| Formula | Space group | Case | Method | Remark | E_vac − E_VBM [eV] | lab value |
|---|---|---|---|---|---|---|
| hexagonal boron arsenide | P63/mmc | sheet, number of layers: 4 | optB88-vdW | - | 5.16 | - |
| hexagonal boron nitride | P-6m2 | sheet, thickness 1 layer | LDA | - | 6.09 | - |
| t-hafnia(100) | - | thickness t = 5.4 Å | HSE06@PBE | - | 6.01 | - |
| rhombohedral strontium nitride fluoride(11-20) | R-3m | thickness t = 5.7 Å | PBE | - | 2.44 | - |
| chalcopyrite ZGP(110) | I-42d | thickness t = 3.9 Å | PBE | - | 5.72 | - |
| rhombohedral Pb4SnSe4Te(11-20) | R3m | thickness t = 4.3 Å | PBEsol | - | 4.66 | - |
| trigonal InGaAlP3(11-20) | P3m1 | thickness t = 7.9 Å | HSE06@PBE | - | 5.91 | - |
| monoclinic copper germanium selenide(010) | Cc | thickness t = 17.9 Å | r²SCAN+D3(BJ)-ATM | - | 4.90 | - |
| anti-Ruddlesden-Popper Ca4P2O(100) | - | thickness t = 11.3 Å | PBE | - | 2.93 | - |
| ordered MoSe1.5Te0.5 | - | sheet | HSE06@PBE | doubtful | 5.06 | - |
| trigonal platinum(IV) sulfide | P-3m1 | sheet, number of layers: 3 | PBE | - | 5.41 | - |
| zinc(II) oxide(10-10) | - | thickness t = 5.7 Å | r2SCAN | - | 5.91 | ionisation energy 7.82 eV ((10-10) face) |
| cesium hexaiodostannate double perovskite(111) | - | thickness t = 20.9 Å | PBE | - | 5.71 | Cs2SnI6 (Fm-3m): ionisation energy 5.92 eV (approximate value, X-ray photoelectron spectroscopy) |
| trigonal magnesium germanium nitride(11-20) | P3m1 | thickness t = 9.7 Å | r²SCAN+D3(BJ) | - | 4.96 | - |
| monoclinic ordered Zr0.5Hf0.5O2(010) | P21/m | thickness t = 5.2 Å | PBEsol | - | 5.41 | - |
| rhombohedral NaSbSeTe(11-20) | R3m | thickness t = 10.6 Å | PBEsol | - | 4.62 | - |
| hexagonal Tl3Br2I(11-20) | P-6m2 | thickness t = 4.5 Å | HSE03 | - | 5.57 | - |
| monoclinic ordered Hf0.5Ti0.5O2(001) | P2/c | thickness t = 5.1 Å | PBE | - | 6.09 | - |
| cadmium(II) fluoride | - | (111) film, approx. thickness 10 Å, H instead of the outermost F | PBE | - | 5.60 | - |
| orthorhombic ordered WS1.5Te0.5 | Pmc21 | sheet, thickness 1 layer | LDA+SOC | doubtful | 4.92 | - |
| perovskite magnesium metagermanate(001) | Pnma | thickness t = 7.4 Å | WC | - | 6.68 | - |
| orthorhombic TiSnS4(110) | Imma | thickness t = 7.6 Å | LDA | - | 6.30 | - |
| KAg2AsO4 | I-42m | (100) surface, 5.9 Å film | revPBE+D3(BJ) | - | 5.20 | - |
| 1T-hafnium diselenide | - | sheet, number of layers: 3 | PBE+D3(BJ) | - | 5.43 | - |